DFT results

| Formula | Symmetry | System | Theory | Remark | ω_max(Γ) [cm^-1] | experiment |
|---|---|---|---|---|---|---|
| NiAu2 | C2/m | - | EAM (force field) | without LO-TO splitting | 213 | - |
| Sn3C6Si5 | R3m | - | PET-MAD-S 1.6 (machine-learned potential) | without LO-TO splitting | 1094 | - |
| C5H3ClN2O2 | P1 | - | rVV10 | without LO-TO splitting | 3133 | - |
| NaBeAs | P6_3/mmc | (10-10)-plane biaxial strain: +2% | GGA-PBEsol | without LO-TO splitting | 576 | - |
| TiCo4Cu | F-43m | - | SevenNet-l3i5 (machine-learned potential) | without LO-TO splitting | 401 | - |
| C24H18N6 | P-1 | at 1 gigapascals | r²SCAN+D3(BJ) | without LO-TO splitting | 3286 | - |
| Cs2UO2Cl4 (dicesium uranyl tetrachloride) | C2/m | (001)-plane biaxial strain: +1.5% | r²SCAN+D4 | without LO-TO splitting | 911 | unstrained Cs2UO2Cl4 (C2/m): highest zone-centre phonon 922 cm⁻¹ (infrared spectroscopy) |
| L10 NiFe | P4/mmm | uniaxial strain ∥ [110]: +2.25% | LDA | without LO-TO splitting | 301 | - |
| Rb2SiH6 | Fm-3m | - | PET-MAD-S 1.6 (machine-learned potential) | without LO-TO splitting | 1836 | highest zone-centre phonon 1742 cm⁻¹ (powder, Raman) |
| ordered In0.8Ga0.2N | I4/m | - | GFN1-xTB (tight binding) | without LO-TO splitting | 354 | - |
| Ba6Pt5O15 | R32 | - | SevenNet-0 (machine-learned potential) | without LO-TO splitting | 573 | - |
| PtFeCo6 | Cmmm | - | r²SCAN | without LO-TO splitting | 278 | - |
| Ca2Pd3As | R-3m | - | PET-OMat-S (machine-learned potential) | without LO-TO splitting | 220 | - |
| AlPO2Se2 | P1 | - | MACE-MPA-0 (machine-learned potential) | without LO-TO splitting | 958 | - |
| K2HgSnS2Te2 | Fmm2 | - | PET-MAD-S 1.6 (machine-learned potential) | without LO-TO splitting | 315 | - |
| Li2PbF6 | P321 | - | r²SCAN | without LO-TO splitting | 539 | - |
| Ag6InSb | I4/mmm | - | SevenNet-0 (machine-learned potential) | without LO-TO splitting | 129 | - |
| Ca8Pd | Fm-3m | - | LDA | without LO-TO splitting | 223 | - |
| LaPdAl5 | P4/mmm | - | PET-OMat-S (machine-learned potential) | without LO-TO splitting | 315 | - |
| LaVSe4 | I41/a | - | PET-OMAD-S (machine-learned potential) | without LO-TO splitting | 365 | - |
| HfMo7 | P4/mmm | - | MACE-MPA-0 (machine-learned potential) | without LO-TO splitting | 238 | - |
| VMnNi2 | I4/mmm | - | GGA-PBEsol | doubtful; without LO-TO splitting | 287 | - |
| CO2 | P42/mnm | at 2 GPa | rVV10 | without LO-TO splitting | 2279 | CO2 (alpha-CO2 (cubic), Pa-3): highest zone-centre phonon 2344 cm⁻¹ (film, 65 K, infrared transmission spectroscopy) |
| NiO (nickel(II) oxide) | Fm-3m | (001)-plane biaxial strain: +1.6%, cell clamped out of plane | GGA-PBEsol | not the ground state; doubtful; without LO-TO splitting | 320 | NiO (Fm-3m): highest zone-centre phonon 399 cm⁻¹ (at room temperature, by infrared reflectivity, on a single crystal) |
| Ba5Ga6 | P-6m2 | - | GGA-PBEsol | without LO-TO splitting | 200 | - |
| MgCrRh2 | P4/mmm | - | PET-OMat-S (machine-learned potential) | without LO-TO splitting | 303 | - |
| FeNi2B | Pnma | - | PET-OMat-S (machine-learned potential) | without LO-TO splitting | 614 | - |
| LiBa2AgAs2 | P-6m2 | - | N12 | without LO-TO splitting | 328 | - |
| Ta7Ru | Im-3m | - | HSE12s | without LO-TO splitting | 184 | - |
| TiLiAu | I4mm | - | SevenNet-0 (machine-learned potential) | not the ground state; without LO-TO splitting | 376 | - |
| AlB2-type niobium diboride | P6/mmm | - | GGA-PBEsol | without LO-TO splitting | 808 | - |
| Pd5GeP | P4/mmm | - | GGA-PBEsol | without LO-TO splitting | 348 | - |